Within PBEsol+D3, Sr2Zn3Ga4Si (P-4m2) is found to have a density of electronic states g(E) within roughly 0.2 eV on either side of the Fermi level of 0.290 states/eV per atom. Within RS-DDH, HgRb2Cs2Sb2 (R-3m) (+1% biaxial strain in the (0001) plane) is found to have a calculated band-gap energy of 1.6 eV. C16H2Br2F10N4 (P-1) was studied in AM05, where its calculated band-gap energy equals 2.0 eV. Ti3ZnLi2O8 (P213) (-0.8% biaxial strain in the (001) plane) was studied in DFT-PBEsol, where its cell volume per atom equals 10 Å³/atom. Within DFT-HSE06, Ba2NiO4 (Fd-3m) is found to have a maximum local spin moment of 2.048 μ_B. Ni3Pd3Pt2 (Pmmm) was studied in DFT-PBEsol, where its density of electronic states g(E) within roughly 0.2 eV on either side of the Fermi level equals 1.576 states/eV per atom, its near-E_F spin polarization equals -50.52 %, its G_VRH equals 84.99 GPa, its VRH-averaged elastic modulus E equals 226.7 GPa, its maximum local spin moment equals 0.751 μ_B and its Hill-averaged Poisson ratio equals 0.334. Within rMS-RPBEl, MnRb2CsO4 (I-42m) (at 1.5 GPa) is found to have a cell volume per atom of 23 Å³/atom. Within PET-MAD-S 1.6 (machine-learned potential), Hf4Ag3PdCu4 (Amm2) is found to have a cell volume per atom of 17 Å³/atom. Within DFT-PBEsol, Ni5Pd4CoFe (Cm) (+3% biaxial strain in the (001) plane) is found to have a density of electronic states g(E) within roughly 0.4 eV on either side of the Fermi level of 1.171 states/eV per atom, a near-E_F spin polarization of -59.13 %, a maximum local spin moment of 2.971 μ_B, a strain energy of 19.94 meV atom⁻¹ and a half-trace of the in-plane stress tensor (compression negative) of 8.303 GPa. Al2Co (Fm-3m) was studied in DFT-r2SCAN, where its stiffness matrix element C44 equals 52.49 GPa, its Hill-averaged Poisson ratio equals 0.309, its polycrystalline P-wave velocity equals 6.878 km s⁻¹, its isotropic aggregate V_S equals 3.617 km s⁻¹ and its Debye temperature (elastic) equals 491.7 K. Within PET-OMat-S (machine-learned potential), Mg6Pb2Se4Te3S (Fmm2) is found to have a cell volume per atom of 32 Å³/atom. Within DFT-PBEsol, tetrataenite (NiFe) (at 4 GPa) is found to have a density of electronic states g(E) within roughly 0.2 eV on either side of the Fermi level of 0.634 states/eV per atom, an average Fermi velocity of 4.481 10⁵ m/s, a near-E_F spin polarization of -23.59 % and a maximum local spin moment of 2.468 μ_B. In experiments on NiFe (alloy, Fm-3m) at ambient pressure, the ordered moment is 2.6 μB (for Fe, neutron diffuse scattering). Within DFT-r2SCAN, MnAg2BaO4 (I222) is found to have a formation energy of -1.5 eV per atom. Co2Ru3Ni (Amm2) (+1.5% biaxial strain in the (100) plane) was studied in DFT-PBEsol, where its density of electronic states g(E) within roughly 0.2 eV on either side of the Fermi level equals 1.247 states/eV per atom, its near-E_F spin polarization equals -6.86 %, its maximum local spin moment equals 1.165 μ_B, its strain energy equals 8.631 meV atom⁻¹ and its half-trace of the in-plane stress tensor (compression negative) equals 7.641 GPa. Within r2SCAN+SOC, RhNi5MnTa (Pmmm) (-1.6% uniaxial strain along [010]) is found to have a net spin moment of 0.7 μ_B/atom. Within PBEsol+DMFT, CuZrF6 (R-3) is found to have a highest long-lived on-site d-electron moment in the paramagnetic (PM) phase of 0.959 μ_B and a largest instantaneous d-shell moment m_inst of 0.981 μ_B. Within r2SCAN+SOC, HfTi2Zn2Al2 (C2/m) (+2.25% biaxial strain in the (001) plane) (remark: doubtful: the average over energy may be far from the value at the Fermi level itself, and can even change the other way) is found to have a density of electronic states g(E) within roughly 0.4 eV on either side of the Fermi level of 0.703 states/eV per atom. Within DFT-r2SCAN, In3Cu2Ti3 (P-62m) (+0.8% biaxial strain in the (0001) plane) (remark: doubtful) is found to have a strain energy of 1.303 meV atom⁻¹ and a half-trace of the in-plane stress tensor (compression negative) of 1.367 GPa. La3AsS3 (P21/m) (+0.8% uniaxial strain along [001]) was studied in DFT-PBEsol, where its strain energy equals 0.404 meV atom⁻¹ and its applied uniaxial stress (σ > 0 for tension) equals 0.581 GPa. Within HISS, Lu2Br5 (P21/m) (+3% uniaxial strain along [010], other dimensions held) is found to have a calculated band-gap energy of 0.0 eV. K2NiF4-type rubidium tetrafluoromanganate(II) was studied in LDA+U, where its net spin moment equals 0.7 μ_B/atom. Within DFT-HSE06, Au8In2Bi (P-1) (+1.6% biaxial strain in the (100) plane) is found to have a calculated band-gap energy of 0.0 eV. Ti2MgC (R-3m) was studied in v2-sregTM, where its density of electronic states g(E) within roughly 0.2 eV on either side of the Fermi level equals 0.557 states/eV per atom and its average Fermi velocity equals 2.689 10⁵ m/s. Within LAK, ZrSi (Cmmm) is found to have a density of electronic states g(E) within roughly 0.2 eV on either side of the Fermi level of 0.387 states/eV per atom and an average Fermi velocity of 5.042 10⁵ m/s.